{"formula": "CdSe2Zn", "sg": "P-4m2", "xc": "Stillinger-Weber (force field)", "volume [Å³/atom]": 25.1}
{"formula": "barium metal (Ba)", "sg": "I4/mmm", "xc": "RPBE", "volume [Å³/atom]": 58.6, "experimental value": "Ba (Im-3m): volume 62.50 Å³/atom (5 K, diffraction)"}
{"formula": "LT-GePtTi", "xc": "r2SCAN", "volume [Å³/atom]": 17.6}
{"formula": "CuIr", "sg": "P-6m2", "xc": "PBEsol", "volume [Å³/atom]": 13.0}